DFT results

crystal	symmetry	case	functional	remark	result	lab value
MgHg$_4$STe$_4$	Imm2, no. 44	-	r²SCAN	-	lattice constant a 4.551 Å; lattice constant b 4.574 Å; lattice constant c 31.52 Å	-
Li$_5$NBr$_2$	Immm, no. 71	tellurium-for-bromine substitution ($\mathrm{Te_{Br}}$), site fraction 1/8	r²SCAN	-	lattice constant a 3.945 Å; lattice constant b 6.003 Å; lattice constant c 11.70 Å; mean distance from the doped site to its 6 nearest neighbours 2.777 Å; change in volume per atom 0.892 %	-
ilmenite ZnSnO$_3$	-	selenium-for-tin substitution ($\mathrm{Se_{Sn}}$), site fraction 1/8	r²SCAN	-	lattice constant a 5.282 Å; lattice constant c 14.17 Å; mean distance from the doped site to its 6 nearest neighbours 2.118 Å; change in volume per atom 0.133 %	-
RuS	P4/nmm, no. 129	-	r2SCAN+D3(BJ)	-	lattice constant a 3.868 Å; lattice constant c 4.767 Å; density 6.201 g/cm³; mean distance to the nearest neighbour 2.286 Å; mean spacing of the layers 4.767 Å	-
ZnTa2O6	P42/mnm	Ir substituting for Zn, 1 in 4	r²SCAN	-	lattice constant a 4.758 Å; lattice constant c 9.142 Å; mean distance from the doped site to its 6 nearest neighbours 2.079 Å; change in volume per atom 0.295 %	-
Ge2As2Te5	P-3m1	-	r2SCAN+rVV10	-	lattice constant a 4.113 Å; lattice constant c 16.86 Å	a = 4.084, c = 17.01 Å (trigonal)
LaFI2	-	sheet	r²SCAN	-	lattice constant a 4.308 Å; height between the outermost atoms 4.455 Å	-
L21 TiCo$_2$Al	-	vanadium-for-cobalt substitution, site fraction 1/16	r²SCAN	doubtful	lattice constant a 5.830 Å; mean distance from the doped site to its 8 nearest neighbours 2.579 Å; change in volume per atom 1.589 %	-
Ti$_2$Nb$_2$CN$_3$	C2/m, no. 12	oxygen-for-nitrogen substitution ($\mathrm{O_{N}}$) (next to 3 Nb and 3 Ti), with 16.7% oxygen	r²SCAN	-	lattice constant a 10.21 Å; lattice constant b 3.081 Å; lattice constant c 5.368 Å; mean distance from the doped site to its 6 nearest neighbours 2.281 Å; change in volume per atom 0.581 %	-
TiSn$_3$S$_8$	P3m1, no. 156	arsenic-for-sulfur substitution ($\mathrm{As_{S}}$) (site 6 of 8), site fraction 1/24	r2SCAN+D3(BJ)	-	lattice constant a 3.603 Å; lattice constant c 23.82 Å; mean distance from the doped site to its 3 nearest neighbours 2.696 Å; change in volume per atom 0.528 %	-
Sc$_4$AlSeS$_2$	P2/m, no. 10	-	r²SCAN	-	lattice constant a 6.668 Å; lattice constant b 3.674 Å; lattice constant c 6.696 Å; density 3.730 g/cm³; mean distance to the nearest neighbour 2.646 Å; mean distance from Al to its 6 nearest neighbours 2.739 Å	-
InGaPSb	P3m1, no. 156	tin-for-phosphorus substitution ($\mathrm{Sn_{P}}$), site fraction 1/9	r²SCAN	-	lattice constant a 4.259 Å; lattice constant c 7.054 Å; mean distance from the doped site to its 4 nearest neighbours 2.692 Å; change in volume per atom 1.781 %	-
Heusler NbCo$_2$Al	Fm$\bar{3}$m, no. 225	iron-for-cobalt substitution ($\mathrm{Fe_{Co}}$), site fraction 1/16	PBEsol	-	lattice constant a 5.893 Å; mean distance from the doped site to its 8 nearest neighbours 2.546 Å; change in volume per atom -0.114 %	-
Zr3GeO8	I-42m	Rh substituting for Zr (8-fold site), 1 in 6	r²SCAN	-	lattice constant a 5.011 Å; lattice constant c 10.56 Å; mean distance from the doped site to its 8 nearest neighbours 2.249 Å; change in volume per atom 0.421 %	-
Au$_6$InSn$_3$	Cmc2$_1$, no. 36	-	PBEsol	-	lattice constant a 9.584 Å; lattice constant b 10.13 Å; lattice constant c 8.487 Å; density 13.32 g/cm³; mean distance to the nearest neighbour 2.776 Å; shortest distance between two atoms 2.734 Å	-
NbS$_3$-I	P$\bar{1}$, no. 2	-	rev-vdW-DF2	-	lattice constant a 4.972 Å; lattice constant b 6.747 Å; lattice constant c 9.142 Å; density 4.126 g/cm³; mean distance to the nearest neighbour 2.262 Å; mean distance from Nb to its 8 nearest neighbours 2.566 Å	a = 4.963, b = 6.73, c = 9.144 Å (single crystal, single-crystal X-ray diffraction, on the paper's own axes), density 4.143 g/cm³ (distorted ZrSe3 type)
Ag5Al3	R3m	Si substituting for Al (site 1 of 3), 1 in 12	r²SCAN	-	lattice constant a 2.920 Å; lattice constant c 54.00 Å; mean distance from the doped site to its 12 nearest neighbours 2.831 Å; change in volume per atom -0.438 %	-
InGa$_3$Al$_4$P$_8$	R3m, no. 160	zinc-for-aluminum substitution ($\mathrm{Zn_{Al}}$) (site 2 of 4), site fraction 1/12	r²SCAN	-	lattice constant a 3.901 Å; lattice constant c 76.55 Å; mean distance from the doped site to its 4 nearest neighbours 2.369 Å; change in volume per atom -0.173 %	-
PtPS	P2$_1$3, no. 198	-	r²SCAN	-	lattice constant a 5.843 Å; density 8.597 g/cm³; mean distance to the nearest neighbour 2.217 Å; shortest distance between two atoms 2.133 Å	-
Fr$_2$TaCl$_6$	Fm$\bar{3}$m, no. 225	-	r²SCAN	-	lattice constant a 10.55 Å; density 4.747 g/cm³; mean distance to the nearest neighbour 2.708 Å; shortest distance between two atoms 2.414 Å	-
CdZn$_3$STe$_3$	Pmm2, no. 25	antimony-for-tellurium substitution ($\mathrm{Sb_{Te}}$) (next to 2 Cd and 2 Zn), site fraction 1/12	r²SCAN	-	lattice constant a 4.189 Å; lattice constant b 8.656 Å; lattice constant c 6.050 Å; change in volume per atom -0.415 %	-
CaGe$_2$P$_2$	R$\bar{3}$m, no. 166	antimony-for-germanium substitution ($\mathrm{Sb_{Ge}}$), site fraction 1/14	r2SCAN+rVV10	-	lattice constant a 3.840 Å; lattice constant c 24.39 Å; mean distance from the doped site to its 3 nearest neighbours 2.616 Å; change in volume per atom 1.700 %	-
HgI$_2$Cl	P1, no. 1	selenium-for-iodine substitution ($\mathrm{Se_{I}}$) (site 3 of 4), site fraction 1/16	r2SCAN+D3(BJ)	-	lattice constant a 6.734 Å; lattice constant b 7.101 Å; lattice constant c 7.516 Å; mean distance from the doped site to its nearest neighbour 2.450 Å; change in volume per atom -2.086 %	-
Fe13Ge3	Pm-3m	Li substituting for Fe (site 2 of 4), 1 in 26	r²SCAN	-	lattice constant a 5.764 Å; mean distance from the doped site to its 8 nearest neighbours 2.464 Å; change in volume per atom -0.285 %	-